{"formula": "Ge3SnC4", "sg": "#187", "xc": "r2SCAN+rVV10", "E_form [eV atom⁻¹]": 1.0}
{"formula": "NaO", "sg": "P-62m", "experiment": "volume 12.40 Å³/atom (diffraction)", "xc": "r²SCAN", "volume per atom [Å³ per atom]": 12}
{"formula": "KLuIn2Br6", "sg": "#146", "xc": "r²SCAN", "remark": "without LO-TO splitting", "highest-frequency Γ mode without LO–TO splitting [cm⁻¹]": 167}
{"formula": "CsAgI2", "sg": "#129", "xc": "PET-MAD-S 1.6 (machine-learned potential)", "E_form [eV atom⁻¹]": -1.2}
{"formula": "InAl3PSb3", "sg": "#160", "xc": "GGA-PBEsol", "directionally averaged hole effective mass (harmonic mean) [m_0]": 0.183, "Voigt–Reuss–Hill shear modulus [GPa]": 29.06, "VRH-averaged elastic modulus E [GPa]": 74.47, "elastic stiffness coefficient c11 [GPa]": 101.1, "elastic stiffness coefficient c12 [GPa]": 37.09, "elastic stiffness coefficient c13 [GPa]": 32.48}
{"formula": "TaReS2Se2", "sg": "#156", "xc": "rVV10", "near-Fermi-level density of states (DOS, window half-width ≈ 0.2 eV) [states/eV per atom]": 0.769, "Voigt–Reuss–Hill shear modulus [GPa]": 20.83, "VRH-averaged elastic modulus E [GPa]": 55.13, "elastic stiffness coefficient c11 [GPa]": 131.0, "elastic stiffness coefficient c12 [GPa]": 78.97, "elastic stiffness coefficient c13 [GPa]": 8.31}
{"formula": "Cs2AuH5", "sg": "#107", "xc": "PBEsol+D3", "electron band mass [m_0]": 0.68}
{"formula": "CdZn4S3Se2", "sg": "R3m", "xc": "r2SCAN+D3(BJ)-ATM", "directionally averaged hole effective mass (harmonic mean) [m_0]": 0.412}
{"formula": "aluminum phosphide", "sg": "#136", "case": "+3% (100) biaxial strain", "experiment": "unstrained AlP (zinc-blende, F-43m): electronic permittivity 7.5; unstrained AlP (zincblende, F-43m): refractive index 3 (300 K)", "xc": "GGA-PBEsol", "remark": "doubtful", "ε∞ (isotropic average)": 8.320, "directionally averaged long-wavelength refractive index": 2.884}
{"formula": "CsClF6", "sg": "R-3m", "xc": "HSE", "calculated minimum direct band gap [eV]": 4.741, "Voigt–Reuss–Hill shear modulus [GPa]": 3.98, "VRH-averaged elastic modulus E [GPa]": 10.44, "elastic stiffness coefficient c11 [GPa]": 14.69, "elastic stiffness coefficient c12 [GPa]": 6.10, "elastic stiffness coefficient c13 [GPa]": 6.51}
{"formula": "ZrTiHfN3", "sg": "Imm2", "xc": "GGA-PBEsol", "electron-phonon resistivity at 300 K [μΩ·cm]": 19}
{"formula": "Sc3GaO", "sg": "#221", "case": "keeping the Sc3FeO lattice", "xc": "PET-OMat-S (machine-learned potential)", "remark": "without LO-TO splitting", "highest-frequency Γ mode without LO–TO splitting [cm⁻¹]": 450}
{"formula": "Ta", "sg": "Im-3m", "case": "-1% uniaxial strain along [001]", "xc": "EAM (force field)", "ΔE vs. the undeformed cell [meV/atom]": 0.766, "uniaxial tensile stress (negative in compression) [GPa]": -1.325}
{"formula": "TaAgPd", "sg": "#40", "xc": "PBEsol+DMFT", "calculated energy band gap [eV]": 0.0}
{"formula": "RbMgTlF4", "sg": "#107", "case": "-2.4% (001) biaxial strain", "xc": "HSE06+BSE", "exciton binding energy (lowest direct state) [eV]": 0.906, "energy of the lowest optically active exciton [eV]": 4.257, "index of refraction at 589 nm (excitons included)": 1.829}
{"formula": "monoclinic hafnium molybdate", "sg": "#15", "case": "ε_biax = +2% in the (001) plane, all other strains zero", "xc": "GGA-PBEsol", "remark": "without LO-TO splitting", "highest-frequency Γ mode without LO–TO splitting [cm⁻¹]": 1003}
{"formula": "MgZnSSe", "sg": "#115", "case": "ε_biax = +3% in the (001) plane, all other strains zero", "xc": "GGA-PBEsol", "ΔE vs. the undeformed cell [meV/atom]": 15.41, "direction-averaged in-plane stress σip (positive for tension) [GPa]": 3.442}
{"formula": "Ge5C", "sg": "#4", "xc": "r²SCAN", "remark": "doubtful: it relaxed to a cell whose proportions differ from the given one's by over 8%", "calculated energy band gap [eV]": 0.0}
{"formula": "Ba2NiCd", "sg": "#160", "xc": "GGA-PBEsol", "lowest optical phonon frequency at Γ (imaginary shown as negative) [cm⁻¹]": 46.14}
{"formula": "Ba3LaO4", "sg": "#12", "xc": "SevenNet-0 (machine-learned potential)", "E_form [eV atom⁻¹]": -2.7}
{"formula": "Ba2TlIO6", "sg": "R-3", "xc": "MACE-MPA-0 (machine-learned potential)", "E_form [eV atom⁻¹]": -1.7}
{"formula": "BaCa3Se4", "sg": "#194", "xc": "rVV10", "remark": "doubtful: it includes the strain energy of another functional's geometry", "E_form [eV atom⁻¹]": -2.0}
{"formula": "SrPt2ZnMg", "sg": "I-4m2", "xc": "GGA-PBEsol", "lowest optical phonon frequency at Γ (imaginary shown as negative) [cm⁻¹]": 81.43, "phonon contribution to the basal-plane electrical resistivity at 300 K [μΩ·cm]": 14.15, "phonon-limited resistivity along the c axis at 300 K [μΩ·cm]": 7.562, "λe-ph": 0.226, "electron mean free path λ (300 K) [nm]": 14.98}
{"formula": "Ta2Mo", "sg": "C2/m", "xc": "r²SCAN", "mean Ta-site bond distance (CN = 14) [Å]": 3.006}